DFT results

Zn2InPN4 [Pc]; r2SCAN; V/N 11.6 Å^3/atom
Nb3W2Mo4 [P-3m1]; r2SCAN; V/N 16.4 Å^3/atom
CdZnGe2As4 [I-4]; r2SCAN; V/N 23.9 Å^3/atom
Cu3Ga2(SeO3)6 [P2_1/c]; r2SCAN; V/N 13.1 Å^3/atom [experiment: volume = 13.08 Å³/atom (293 K, diffraction)]
NaGaTe2 [P1], no spin; r2SCAN; V/N 33.0 Å^3/atom
KCuO [I4/mmm]; r2SCAN; V/N 19.6 Å^3/atom [experiment: volume = 19.82 Å³/atom (diffraction)]
CdAs2 [I4122]; HSE06; V/N 25.5 Å^3/atom
BaPtSn3 [I4mm]; r2SCAN+rVV10; V/N 26.7 Å^3/atom